Q: What does HSE06 give for Ca3Sn2PbTe6 (space group C2/m) (-0.5% biaxial strain in the (001) plane)?
A: The lattice parameter along the a axis is 14.25 Å, the lattice parameter b is 6.367 Å, the c is 9.089 Å, the density is 5.651 g/cm³, the average nearest-neighbor distance is 3.172 Å and the shortest Te–X distance (X in the first shell) is 3.156 Å.

Task: estimate the HSE06 result for wurtzite zinc(II) oxide (space group P6₃mc).
Answer: lattice parameter along the a axis 3.250 Å, c 5.222 Å, density 5.658 g/cm³, average nearest-neighbor distance 1.977 Å, shortest Zn–X distance (X in the first shell) 1.977 Å and d_max from Zn to its first coordination shell 1.987 Å
Experimentally, it has a = 3.25, c = 5.2 Å and a density of 5.68 g/cm³ (hexagonal (6mm), single crystal).

Q: What does r2SCAN give for ordered Sn₀.₂₅Si₀.₂₅Ge₀.₅ (space group Pm)?
A: The lattice parameter along the a axis is 7.157 Å, the lattice parameter b is 4.132 Å, the c is 7.170 Å, the density is 4.851 g/cm³, the average nearest-neighbor distance is 2.455 Å and the β (conventional cell) is 109.4 deg.

Q: What does r2SCAN give for La₃LuO₆ (space group P3m1) ([0001] axis strained uniaxially by +2.4%)?
A: The lattice parameter along the a axis is 3.831 Å, the c is 12.34 Å, the density is 7.277 g/cm³, the average nearest-neighbor distance is 2.355 Å, the shortest Lu–X distance (X in the first shell) is 2.174 Å and the d_max from Lu to its first coordination shell is 2.252 Å.

Task: estimate the r2SCAN+D3(BJ) result for 1T-TiSe2 (space group P-3m1) (+2.4% uniaxial strain along [1-100]).
Answer: lattice parameter along the a axis 3.594 Å, c 5.994 Å, density 5.170 g/cm³, average nearest-neighbor distance 2.546 Å, shortest Ti–X distance (X in the first shell) 2.546 Å and d_max from Ti to its first coordination shell 2.567 Å
In experiments on unstrained TiSe2 (CdI2 type, P-3m1), a = 3.548, c = 5.998 Å. In experiments on unstrained TiSe2 (hexagonal, P-3m1), the density is 5.26 g/cm³.

Q: What does r2SCAN give for orthorhombic tungsten monoboride ([001] axis strained uniaxially by -0.5%)?
A: The lattice parameter along the a axis is 3.166 Å, the lattice parameter b is 8.474 Å, the c is 3.079 Å, the density is 15.65 g/cm³, the average nearest-neighbor distance is 2.087 Å and the shortest W–X distance (X in the first shell) is 2.319 Å.
When WB (Cmcm) is measured, a = 3.135, b = 8.454, c = 3.066 Å (on the paper's own axes). When unstrained WB (orthorhombic high-temperature form, Cmcm) is measured, the density is 15.73 g/cm³.

Q: What does HSE06 give for Cu₂ZnSiS₂Te₂ (space group C2) ((001) in-plane biaxial strain of -1.5%)?
A: The lattice parameter along the a axis is 12.30 Å, the lattice parameter b is 5.543 Å, the c is 5.672 Å, the density is 5.117 g/cm³, the average nearest-neighbor distance is 2.314 Å and the shortest Si–X distance (X in the first shell) is 2.160 Å.

Task: estimate the r2SCAN result for Mn2Co3Al (space group Cmmm) (+1.5% biaxial strain in the (100) plane).
Answer: lattice parameter along the a axis 3.961 Å, lattice parameter b 12.17 Å, c 2.898 Å, density 7.455 g/cm³, average nearest-neighbor distance 2.454 Å and shortest Al–X distance (X in the first shell) 2.454 Å

Task: estimate the r2SCAN result for NaCd₂AlSe₃S (space group Cm).
Answer: lattice parameter along the a axis 8.905 Å, lattice parameter b 8.827 Å, c 6.956 Å, density 4.236 g/cm³, average nearest-neighbor distance 2.441 Å and β (conventional cell) 128.8 deg

Q: What does r2SCAN give for Ni5Al3 (space group Cmmm) (+1% biaxial strain in the (010) plane)?
A: The lattice parameter along the a axis is 6.655 Å, the lattice parameter b is 7.313 Å, the c is 3.763 Å, the density is 6.791 g/cm³, the average nearest-neighbor distance is 2.436 Å and the shortest Ni–X distance (X in the first shell) is 2.394 Å.
When unstrained Ni5Al3 (Cmmm) is measured, the density is 6.7 g/cm³.

Task: estimate the r2SCAN result for Be₂C₃ (space group Pnnm) ([010] axis strained uniaxially by +2.4%).
Answer: lattice parameter along the a axis 4.727 Å, lattice parameter b 5.608 Å, c 3.134 Å, density 2.161 g/cm³, average nearest-neighbor distance 1.509 Å and shortest Be–X distance (X in the first shell) 1.812 Å

Task: estimate the r2SCAN result for GeSi₂ (space group Imma) ([010] axis strained uniaxially by -1%).
Answer: lattice parameter along the a axis 3.899 Å, lattice parameter b 11.57 Å, c 5.528 Å, density 3.430 g/cm³, average nearest-neighbor distance 2.361 Å and shortest Ge–X distance (X in the first shell) 2.392 Å

Q: What does HSE06 give for zinc aluminum selenide (ZnAl₂Se₄) (space group I4̄2m) ((110) in-plane biaxial strain of -2%)?
A: The lattice parameter along the a axis is 5.420 Å, the c is 11.16 Å, the density is 4.411 g/cm³, the average nearest-neighbor distance is 2.403 Å, the shortest Zn–X distance (X in the first shell) is 2.449 Å and the d_max from Zn to its first coordination shell is 2.453 Å.
Experiment gives unstrained ZnAl2Se4 (I-4) a density of 4.37 g/cm³ (direct experimental density, not x-ray).

Task: estimate the HSE06+D3 result for GaSF (space group R3m) (P = 2 GPa).
Answer: lattice parameter along the a axis 3.610 Å, c 14.61 Å, density 3.649 g/cm³, average nearest-neighbor distance 1.931 Å, shortest Ga–X distance (X in the first shell) 1.759 Å and d_max from Ga to its first coordination shell 1.759 Å

Task: estimate the r2SCAN result for L12 TiIr₃ (space group Pm3̄m) (P = 2 GPa).
Answer: lattice parameter along the a axis 3.843 Å, density 18.27 g/cm³, average nearest-neighbor distance 2.717 Å and average distance from the Ti site to its 12 nearest neighbors 2.717 Å
When TiIr3 (L1_2, Pm-3m) at ambient pressure is measured, a = 3.847 Å.

Task: estimate the r2SCAN result for ScIr₂Ga₄ (space group R3̄m).
Answer: lattice parameter along the a axis 4.317 Å, c 20.85 Å, density 10.48 g/cm³ and average nearest-neighbor distance 2.557 Å

Q: What does r2SCAN give for chromium tetraboride (CrB₄) (space group Immm) ((001) in-plane biaxial strain of +1.6%)?
A: The lattice parameter along the a axis is 2.894 Å, the lattice parameter b is 4.808 Å, the c is 5.446 Å, the density is 4.174 g/cm³, the average nearest-neighbor distance is 1.800 Å and the shortest B–X distance (X in the first shell) is 1.728 Å.
Measurements on CrB4 (Immm) find a = 2.872, b = 4.748, c = 5.486 Å (293 K, diffraction, on the paper's own axes). Measurements on unstrained CrB4 (orthorhombic, Pnnm) find a density of 4.25 g/cm³.

Task: estimate the r2SCAN result for Ca₂MgNSb (space group P4/mmm).
Answer: lattice parameter along the a axis 4.912 Å, c 4.303 Å, density 3.842 g/cm³ and average nearest-neighbor distance 2.496 Å

Task: estimate the r2SCAN result for LaPtSbO6 (space group P312) (-0.8% biaxial strain in the (0001) plane).
Answer: lattice parameter along the a axis 5.232 Å, c 5.266 Å, density 7.340 g/cm³, average nearest-neighbor distance 2.045 Å, shortest O–X distance (X in the first shell) 1.994 Å and d_max from O to its first coordination shell 2.011 Å

Task: estimate the r2SCAN result for AlB₃Sb₂As₂ (space group Cm).
Answer: lattice parameter along the a axis 12.28 Å, lattice parameter b 3.675 Å, c 6.558 Å, density 5.154 g/cm³, average nearest-neighbor distance 2.197 Å and β (conventional cell) 99.64 deg

Task: estimate the r2SCAN result for ScInZnSe₃ (space group Cmcm) ((010) in-plane biaxial strain of -1%).
Answer: lattice parameter along the a axis 3.900 Å, lattice parameter b 14.63 Å, c 10.33 Å, density 5.207 g/cm³, average nearest-neighbor distance 2.630 Å and shortest Se–X distance (X in the first shell) 2.412 Å

Q: What does HSE06 give for CdZn₂Se₃ (space group P3m1)?
A: The lattice parameter along the a axis is 4.126 Å, the c is 10.19 Å, the density is 5.309 g/cm³, the average nearest-neighbor distance is 2.495 Å, the shortest Se–X distance (X in the first shell) is 2.460 Å and the d_max from Se to its first coordination shell is 2.646 Å.

Q: What does r2SCAN give for Cu₂CdSnSeTe₃ (space group Cm) ([010] axis strained uniaxially by -1.5%)?
A: The lattice parameter along the a axis is 8.697 Å, the lattice parameter b is 8.580 Å, the c is 7.489 Å, the density is 5.955 g/cm³, the average nearest-neighbor distance is 2.539 Å and the shortest Se–X distance (X in the first shell) is 2.425 Å.

Task: estimate the HSE06 result for Rb2CsKAg4S4 (space group C2/m) (+2% biaxial strain in the (100) plane).
Answer: lattice parameter along the a axis 21.05 Å, lattice parameter b 4.481 Å, c 7.794 Å, density 4.383 g/cm³, average nearest-neighbor distance 2.895 Å and shortest S–X distance (X in the first shell) 2.566 Å